DFT results

## LiNdSe₂ in R3̄m
B3PW91 results
largest on-site spin moment: 2.862 μB

## NaTlMnH₆ in F4̄3m
HSE results
remark: not the ground state
largest on-site spin moment: 3.182 μB

## Mg₂MnSe₃ in Imm2, up-up-down spin configuration
MS-PBEl results
largest on-site spin moment: 4.374 μB
relative total energy (ferromagnetic start = 0): -28.35 meV per Mn atom

## Sr4CrFeO6 in C2/m, +1.6% uniaxial strain along [001]
LDA results
largest on-site spin moment: 3.312 μB

## CsCrSb₂S₇ in C2, parallel spins
LDA results
remark: doubtful: the cell isn't fully relaxed
largest on-site spin moment: 2.719 μB

## InFeGaF₆ in C2, 90° spin spiral
HISS results
largest on-site spin moment: 3.503 μB
total energy with respect to the ferromagnetically initialised state: -0.291 meV per Fe atom

## Fe₂S₂ClI in Pmm2
HSE results
largest on-site spin moment: 1.157 μB

## NiB₂SiO₆ in R3̄
r²SCAN results
largest on-site spin moment: 1.713 μB

## Lu2NiO4 in Fmmm
r²SCAN+rVV10 results
largest on-site spin moment: 1.514 μB

## VSe₂ in R3m
HSE06+D3(BJ) results
largest on-site spin moment: 1.524 μB

## Ag₂FeCuP₂O₈ in P4̄, -1.5% [001] uniaxial strain
r²SCAN results
largest on-site spin moment: 3.625 μB
E_strain: 0.153 meV atom⁻¹
stress along the uniaxial loading direction (positive for tension): -0.244 GPa

## Ba₂FeNbO₆ in Fm3̄m
GGA-PBEsol results
largest on-site spin moment: 3.901 μB
energy per atom referenced to the P4/mmm structure: -4.45 meV atom⁻¹

## CsOsF6 in R-3m, +1% uniaxial strain along [1-100], other dimensions held
TPSS results
largest on-site spin moment: 1.409 μB

## MnSe in P6₃/mmc, AFM ↑↓↑↓
HSE results
largest on-site spin moment: 4.269 μB

## Tl2LiTiCl6 in P-3m1, on the lattice of K2LiTiCl6
HSE results
largest on-site spin moment: 0.860 μB

## VSe in P6₃/mmc
HISS results
remark: not the ground state
largest on-site spin moment: 2.753 μB

## MnCo₂Ni₉ in P4/mmm, 4 GPa
LDA+SOC results
largest on-site spin moment: 3.051 μB
largest magnitude of the atomic orbital moment μL: 0.096 μB

## CrGe2F6 in P-1
LDA results
largest on-site spin moment: 3.431 μB

## NiAg₂Cu₄ in R3m
r²SCAN results
remark: doubtful
largest on-site spin moment: 0.452 μB

## SrCrF₄ in I4/mcm, magnetic ordering: ferromagnetic
r²SCAN results
largest on-site spin moment: 3.731 μB

## Zn₂CrS₄ in P1
r²SCAN+rVV10 results
remark: not the ground state
largest on-site spin moment: 2.331 μB

## Ba₂LaRuO₆ in P1̄
HSE results
largest on-site spin moment: 2.196 μB
measured: ordered moment 1.96 μB (powder, for Ru, neutron diffraction)

## Sc₃CoPt₂ in P4/mmm, 4 GPa
LDA (VWN) results
remark: doubtful
largest on-site spin moment: 0.272 μB

## MnAg₃Se₄ in I4̄2m, AFM stacking of FM (101) layers
HSE results
largest on-site spin moment: 3.477 μB

## NaNdSe₂ in R3̄m
MS1 results
largest on-site spin moment: 2.654 μB

## CrZr₂NbN₄ in I4̄m2, AFM stacking of FM (101) layers
HSE results
largest on-site spin moment: 3.154 μB

## CrGaF₆ in P3
GGA-PBEsol results
largest on-site spin moment: 2.711 μB
energy difference ΔE with respect to the R3̄ ordered configuration: -1.291 meV atom⁻¹

## CoPd₆Al in P4/mmm
GGA-PBEsol results
remark: not the ground state
largest on-site spin moment: 2.011 μB

## Li5CoSeO2 in P4/mmm
r²SCAN results
largest on-site spin moment: 1.880 μB

## HfFeRhIn in F-43m, on the lattice of HfFeRhAl
r²SCAN results
largest on-site spin moment: 0.080 μB
Poisson's ratio (Hill): 0.296
isotropic aggregate VP: 5.934 km s⁻¹
S-wave velocity of the polycrystalline material: 3.196 km s⁻¹
elastic Debye temperature θD: 437.9 K

## Y₃TiO₆ in R3
r²SCAN results
largest on-site spin moment: 0.727 μB

## Mg2CrTaN4 in P2/m, +1.5% uniaxial strain along [100], other dimensions held
HSE results
largest on-site spin moment: 2.809 μB
E_strain: 3.057 meV atom⁻¹
stress along the uniaxial loading direction (positive for tension): 6.752 GPa